Computed values

Task: estimate the PET-OMat-S (machine-learned potential) result for HfNbTi₂O₈ [Cmm2, orthorhombic] (at p = 5 GPa).
Answer: volume 11.4 Å³/atom

Q: What does MACE-MPA-0 (machine-learned potential) give for tetragonal KHF₂ (under uniaxial strain of -1.5% in the [100] direction)?
A: The volume is 14.3 Å³/atom.
In the lab, unstrained KHF2 (I4/mcm) shows a volume of 13.68 Å³/atom (diffraction).